Simulation summary

MACE-MPA-0 (machine-learned potential) run on ordered Ge₀.₅Si₀.₅O₂ [P2₁, no. 4] finished: atomic volume = 16 A^3/atom
DFT-LDA run on MgTiO₃, nanosheet finished: electron affinity (EA) = 2.0 eV
HSE run on ordered Sc₀.₇₅Ga₀.₂₅N [I4/mmm, no. 139], (100) face, t_film = 4.5 Å finished: ionization energy = 4.3 eV
r²SCAN run on beta-Ge₃N₄ [P6₃/m, no. 176] finished: a = 8.052 angstrom, length of lattice vector c = 3.083 angstrom, ρ = 5.256 g/cm^3, ⟨d_NN⟩ = 1.836 angstrom, minimum interatomic distance = 1.833 angstrom [experiment: a = 8.032 Å (powder diffraction); Ge3N4 (hexagonal): density 5.25 g/cm³ (powder, 298 K)]
DFT-LDA run on Ga₂Al₂As₃Sb [R3m, no. 160], (112̄0) face, t_film = 10.4 Å finished: ionization energy = 5.0 eV
PBE+D3(BJ) run on NbSSe [P3̄m1, no. 164] finished: a = 3.365 angstrom, length of lattice vector c = 12.17 angstrom, ρ = 5.675 g/cm^3, ⟨d_NN⟩ = 2.503 angstrom, average interlayer spacing = 6.087 angstrom
GGA-PBE run on β-Si₃N₄ [P6₃/m, no. 176], (0001) face, t_film = 7.3 Å finished: surface formation energy = 2.7 J/m² [experiment: Si3N4 (phase not stated): mean surface energy 1.8 J/m² (clean powder surface)]
r²SCAN run on Ta₂O₅ [Cmmm, no. 65], neutral oxygen monovacancy (site 1 of 3), supercell of 28 atoms finished: avg. 1NN radial relaxation around the defect (+ outward, − inward) = 0.043 angstrom, maximum host-atom displacement = 0.213 angstrom
GGA-PBEsol run on rock-salt CsF [Fm3̄m, no. 225] finished: a = 5.944 angstrom [experiment: a = 6.01 Å (cF8)]
optB86b-vdW run on ordered Hf₀.₇₅Zr₀.₂₅O₂ [Amm2, no. 38], neutral hafnium monovacancy (site 1 of 2), 24-atom host supercell, chemical potentials taken from the elemental phases (remark: doubtful: it includes the strain energy of another functional's geometry) finished: E_form = 17.4 eV
RPBE run on SnGeSeTe [Pm, no. 6], nanosheet, 2L (remark: doubtful) finished: electron affinity (EA) = 3.3 eV
GGA-PBEsol run on Sr₄Zr₃SnO₁₂ [P4/m, no. 83] (remark: doubtful) finished: hole effective mass (harmonic mean over directions) = 2.422 m₀
PBE+D3(BJ) run on KF [Fm3̄m, no. 225] finished: atomic volume = 19 A^3/atom [experiment: volume 19.11 Å³/atom (diffraction)]
rev-vdW-DF2 run on ordered In₀.₂₅Ga₀.₇₅Se [P3m1, no. 156], tellurium-on-selenium substitution (site 4 of 4), 1-in-16 replacement finished: substitution energy E_sub = 0.5 eV
GGA-PBEsol run on LiNbO3-type MgSiO₃, (112̄0) face, t_film = 9.7 Å finished: surface formation energy = 1.4 J/m²
PBE+D3(BJ) run on TiPtSTe3 [Pm], sheet, 1 layer finished: ΔE_f = -0.5 eV per atom
rev-vdW-DF2 run on GeSb₂Se₂Te₂ [R3m, no. 160], nanosheet, 2L (remark: doubtful) finished: electron affinity (EA) = 5.7 eV
r²SCAN run on low cristobalite (SiO₂), (001) face, t_film = 12.4 Å finished: electron affinity (EA) = 4.1 eV [experiment: SiO2 (amorphous): electron affinity 0.9 eV (300 K, approximate)]
GGA-PBEsol run on ordered Ca₀.₇₅Sr₀.₂₅ [Pm3̄m, no. 221] finished: average DOS within approximately ±0.4 eV of the Fermi level = 1.226 states/eV per atom
r²SCAN run on Cd₃SSe₂ [Cm, no. 8], neutral cadmium monovacancy (site 4 of 6), supercell of 36 atoms (remark: doubtful: the moment doesn't fit the electron count, so bands are partly filled on this k-mesh) finished: net spin magnetic moment per cell = 1.241 μ_B, largest atomic spin magnetic moment = 0.201 μ_B
r²SCAN run on Al₂In₂BP₅ [Cm, no. 8] finished: conduction-band effective mass = 0.45 m₀
GGA-PBEsol run on RuCoGeSi [P2₁, no. 4], (001) face, t_film = 4.7 Å finished: ⟨d_NN⟩ = 2.318 angstrom, slab thickness between the outermost nuclei = 3.711 angstrom, minimum interatomic distance = 2.254 angstrom
revPBE+D3(BJ) run on beta′-CuZn (remark: doubtful: it includes the strain energy of another functional's geometry) finished: ΔE_f = -0.1 eV per atom [experiment: formation enthalpy -23.9 kJ/mol, or -0.124 eV/atom]
r²SCAN run on GeSi₂N₄ [I4̄2d, no. 122] finished: theoretical max. energy gap near E_F = 3.506 eV, theoretical E_LUMO − E_HOMO = 3.506 eV